Simulation summary

Calculations on Hf2Zr2Se4STe3 [Pm] with optPBE-vdW yield an average volume per atom of 29 Å^3/atom. Calculations on Lu3CuO6 [P-1] (+2% uniaxial strain along [100]) with HSE06 yield an average volume per atom of 12 Å^3/atom. With SCAN+rVV10, we obtain for Ge$_{2}$STe$_{3}$ [Cm] an average volume per atom of 33 Å^3/atom. Calculations on CdY$_{2}$Ag [P4/mmm] (ε$_{biax}$ = -1.2% in the (001) plane) with r2SCAN yield an average volume per atom of 25 Å^3/atom. Calculations on CuNiO$_{2}$ [Pmmm] with N12 yield an average volume per atom of 9 Å^3/atom. With PBEsol, we obtain for wurtzite InSb [P63mc] an average volume per atom of 35 Å^3/atom. Experimentally, InSb (F-43m) has a volume of 33.98 Å³/atom (diffraction). Calculations on LaNiGa$_{5}$ [P4/mmm] with GAM yield an average volume per atom of 19 Å^3/atom. Calculations on Ba$_{6}$ZrSe$_{5}$S$_{3}$ [Fmm2] with optB88-vdW yield an average volume per atom of 36 Å^3/atom. Calculations on In$_{3}$GaO$_{6}$ [R3] with PBEsol yield an average volume per atom of 12 Å^3/atom. Calculations on ZnSc3Ru2 [P4/mmm] with AM05 yield an average volume per atom of 17 Å^3/atom. Calculations on InGaSb$_{2}$O$_{8}$ [P$\bar{1}$] with PBEsol yield an average volume per atom of 12 Å^3/atom. Calculations on Ti$_{3}$Cu$_{2}$ [I4/mmm] (under 2 GPa) with EAM (force field) yield an average volume per atom of 15 Å^3/atom. Calculations on SrRuIrAs$_{2}$ [I$\bar{4}$m2] with PET-OMAD-S (machine-learned potential) yield an average volume per atom of 20 Å^3/atom. With LAK, we obtain for Li$_{2}$SnSe$_{3}$ [Imm2] an average volume per atom of 26 Å^3/atom. When Li2SnSe3 (Cc) is measured, the volume is 25.08 Å³/atom (173 K, diffraction). Calculations on ZrNiGe$_{2}$ [P4/nmm] with r2SCAN+rVV10 yield an average volume per atom of 16 Å^3/atom. With OFR2, we obtain for Zr$_{3}$Au$_{2}$Cd [P4/mmm] an average volume per atom of 20 Å^3/atom.